{"formula": "titanium tantalum carbide (TiTaC2)", "sg": "Fd-3m", "xc": "DFT-PBEsol", "ρ [g/cm³]": 10.02, "mean nearest-neighbour distance [Å]": 2.182, "lattice parameter along the a axis [Å]": 8.753}
{"formula": "silver chloride (AgCl)", "sg": "P63/mmc", "xc": "GFN1-xTB (tight binding)", "calculated E_gap [eV]": 2.52, "observed": "AgCl (Fm-3m): band gap = 3.2 eV (indirect)"}
{"formula": "indium scandium oxide (InSc3O6)", "sg": "Cm", "case": "+3.6% biaxial strain parallel to (010)", "xc": "DFT-PBEsol", "hole effective mass mh* harmonically averaged over directions [m_0]": 3.073, "E_strain [meV atom⁻¹]": 28.19, "avg. in-plane stress (+ = tension) [GPa]": 9.875}
{"formula": "intermetallic TiNbRu4Al2", "sg": "R-3m", "case": "+0.5% biaxial strain parallel to (0001)", "xc": "PET-OMat-S (machine-learned potential)", "mean atomic volume [Å3/atom]": 14.6}
{"formula": "GaAlNAs", "sg": "P3m1", "case": "-0.8% biaxial strain parallel to (0001)", "xc": "DFT-PBE", "calculated E_gap [eV]": 0.00}
{"formula": "TiNiAl2", "sg": "Pmc21", "xc": "DFT-PBEsol", "ΔEf [eV atom⁻¹]": -0.34}
{"formula": "eta2-AlCu", "case": "uniaxial strain ε = +1.5% along [001]", "xc": "MACE-MPA-0 (machine-learned potential)", "mean atomic volume [Å3/atom]": 14.1, "observed": "unstrained AlCu (C2/m): volume = 14.03 Å³/atom (diffraction)"}
{"formula": "Pb3Hg3S2Se4", "sg": "P4mm", "xc": "WC", "remark": "doubtful", "D(E) averaged from about 0.4 eV below to about 0.4 eV above EF [states/eV per atom]": 0.176}
{"formula": "B2 RbF", "xc": "B3LYP", "calculated E_gap [eV]": 8.22, "observed": "RbF (rock salt, Fm-3m): band gap = 10.3 eV (mostly low-temperature values)"}
{"formula": "face-centered cubic Th", "case": "initial structure: fcc", "xc": "DFT-r2SCAN", "elastic stiffness c44 [GPa]": 56.58, "νH": 0.204, "aggregate compressional wave velocity VP [km/s]": 2.922, "transverse sound velocity vt of the polycrystalline aggregate [km/s]": 1.783, "θD from elastic constants [K]": 183.9, "observed": "C44 = 47.8 GPa (single crystal, 300 K, ultrasonic resonance and pulse-echo), Poisson's ratio = 0.26 (fcc, polycrystal), longitudinal speed of sound = 2850 m/s, or 2.85 km/s (fcc), transverse speed of sound = 1.57 km/s, Debye temperature = 163 K (0 K, from elastic constants)"}
{"formula": "gamma-brass Ag5Zn8", "case": "+3% [111] uniaxial strain, lateral dimensions fixed", "xc": "DFT-PBEsol", "mean nearest-neighbour distance [Å]": 2.651, "shortest Zn–X distance (X in the first shell) [Å]": 2.626, "longest center-to-vertex distance in the Zn coordination polyhedron [Å]": 3.029}
{"formula": "barium lead zirconium oxide (BaPbZr2O6)", "sg": "Pmm2", "case": "uniaxial strain ε = -1.2% along [100]", "xc": "DFT-PBE", "remark": "doubtful", "hole effective mass mh* harmonically averaged over directions [m_0]": 1.615}
{"formula": "ZrVCSn", "sg": "P3m1", "xc": "DFT (LDA)", "ΔEf [eV atom⁻¹]": 0.89}
{"formula": "W3MoO12", "sg": "P4/mmm", "xc": "DFT-PBEsol", "ΔEf [eV atom⁻¹]": -2.13}
{"formula": "RbCu4Te3", "sg": "P4/mmm", "xc": "PET-MAD-S 1.6 (machine-learned potential)", "remark": "without LO-TO splitting", "highest-frequency Γ mode without LO–TO splitting [cm^-1]": 167}
{"formula": "MgZnO2", "sg": "P4/mmm", "case": "-1.6% uniaxial strain along [110]", "xc": "vdW-DF-cx", "E_strain [meV atom⁻¹]": 1.727, "σ_uniaxial (tensile > 0) [GPa]": -3.624}
{"formula": "silver gallium telluride (AgGaTe2)", "sg": "P-4m2", "case": "under an applied pressure of 1 GPa", "xc": "DFT-PBE", "lattice parameter along the a axis [Å]": 4.368, "c lattice constant [Å]": 6.495, "ρ [g/cm³]": 5.800, "mean nearest-neighbour distance [Å]": 2.704, "average Ga-site bond length (4 nearest neighbors) [Å]": 2.686, "observed": "AgGaTe2 (chalcopyrite, I-42d) at ambient pressure: density = 5.96 g/cm³"}
{"formula": "cadmium mercury zinc selenide (CdHgZnSe3)", "sg": "C2221", "xc": "DFT-PBEsol", "energy relative to the Imm2 ordering [meV atom⁻¹]": -0.131}
{"formula": "intermetallic NbW2Mo2", "sg": "Fmmm", "case": "+2% [100] uniaxial strain, lateral dimensions fixed", "xc": "PET-MAD-S 1.6 (machine-learned potential)", "E_strain [meV atom⁻¹]": 6.230, "σ_uniaxial (tensile > 0) [GPa]": 6.078}
{"formula": "BaSeTe", "sg": "Cc", "xc": "GLLB-SC", "electron effective mass [m_0]": 0.15}
{"formula": "Zn5SeTe4", "sg": "C2/m", "xc": "DFT (LDA)", "remark": "doubtful: it includes the strain energy of another functional's geometry", "ΔEf [eV atom⁻¹]": -0.17}
{"formula": "Th2N2S", "sg": "I4/mmm", "xc": "DFT-PBEsol", "remark": "doubtful", "electron effective mass [m_0]": 0.79}
{"formula": "Si4CGe3", "sg": "Pm", "case": "uniaxial strain ε = +3.6% along [001]", "xc": "PET-MAD-S 1.6 (machine-learned potential)", "E_strain [meV atom⁻¹]": 14.93, "σ_uniaxial (tensile > 0) [GPa]": 7.022}
{"formula": "intermetallic NbWMo2", "sg": "Pm", "case": "ε_biax = +3% in the (001) plane, all other strains zero", "xc": "PET-OMAD-S (machine-learned potential)", "E_strain [meV atom⁻¹]": 44.65, "avg. in-plane stress (+ = tension) [GPa]": 14.10}